Computed values

Task: estimate the r2SCAN result for MgGaAlSeSTe<sub>2</sub> (space group P1, No. 1) (+0.5% (010) biaxial strain).
Answer: ε<sub>zz</sub> (z normal to the (010) plane) -0.452 %

Task: estimate the r2SCAN result for Y2RhGe (space group Amm2).
Answer: mass per unit volume 6.604 g/cm^3, mean NN distance 2.793 Å, unit cell dimension a 4.105 Å, lattice constant b 4.062 Å, c-axis length 10.66 Å and mean distance d<sub>avg</sub> of the 9 nearest atoms from the Rh site 2.916 Å

Task: estimate the LDA result for 2H-niobium diselenide (+1.5% (0001) biaxial strain).
Answer: average volume per atom 21.7 Å³ per atom
When unstrained NbSe2 (P63/mmc) is measured, the volume is 21.44 Å³/atom (diffraction).

Q: What does SCAN give for WRu<sub>2</sub>Ni (space group I4/mmm, No. 139) (using the WCo<sub>2</sub>Ni cell parameters)?
A: The magnetization M is 0.00 μB/atom.

Task: estimate the PET-OMAD-S (machine-learned potential) result for CaSn<sub>2</sub>S<sub>3</sub> (space group I4/mmm, No. 139).
Answer: lowest optical phonon frequency at Γ (imaginary shown as negative) 48.04 cm⁻¹

Q: What does r2SCAN give for SrHfIrAl (space group F-43m, No. 216)?
A: The average electron effective mass is 0.75 m₀.

Task: estimate the r2SCAN result for Cs<sub>2</sub>KOI (space group P4/mmm, No. 123) (remark: doubtful).
Answer: hole eff. mass (directional harmonic avg.) 1.029 m₀

Q: What does r2SCAN+SOC give for BaRa3F8 (space group Pm-3m)?
A: The average electron effective mass is 0.46 m₀.

Q: What does HISS give for In<sub>4</sub>Al<sub>2</sub>NAs<sub>5</sub> (space group Pm, No. 6) (using the In<sub>4</sub>Al<sub>2</sub>NP<sub>5</sub> cell parameters)?
A: The calculated E<sub>g</sub> (direct) is 0.199 eV.

Q: What does vdW-DF-cx give for Hf<sub>2</sub>TiS<sub>6</sub> (space group P-3m1, No. 164)?
A: The average volume per atom is 20.6 Å³ per atom.

Task: estimate the r2SCAN result for AgZnSH (space group R-3m, No. 166).
Answer: mass per unit volume 5.537 g/cm^3, mean NN distance 2.046 Å, unit cell dimension a 3.651 Å, c-axis length 32.16 Å and mean distance d<sub>avg</sub> of the 6 nearest atoms from the Ag site 2.540 Å

Task: estimate the PBEsol result for BaMg<sub>2</sub>Pt (space group R3m, No. 160).
Answer: ⟨ρλ⟩ (orientational average) 17.71 10⁻¹⁶ Ω m², ρ<sub>0λ</sub> within the basal plane 15.38 10⁻¹⁶ Ω m², ρλ figure of merit for c-axis transport 25.45 10⁻¹⁶ Ω m², ν (Hill average) 0.361, longitudinal wave velocity of the polycrystalline aggregate 3.058 km/s and isotropic aggregate V<sub>S</sub> 1.427 km/s

Task: estimate the r2SCAN result for Cd<sub>3</sub>BeS<sub>2</sub>Te<sub>2</sub> (space group R3m, No. 160).
Answer: mass per unit volume 5.130 g/cm^3, mean NN distance 2.483 Å, unit cell dimension a 4.228 Å, c-axis length 41.75 Å and average distance from the Be site to its first coordination shell 2.069 Å

Q: What does r2SCAN give for ScTaAg8 (space group P4/m)?
A: The calculated E<sub>g</sub> is 0.00 eV.

Task: estimate the PBEsol result for Ga3PO7 (space group R3m) (remark: without LO-TO splitting).
Answer: highest optical phonon frequency at Γ 1109 cm⁻¹

Task: estimate the r2SCAN+D3(BJ) result for AsBi<sub>2</sub>P<sub>3</sub> (space group Cm, No. 8).
Answer: ΔH<sub>f</sub> 0.13 eV atom⁻¹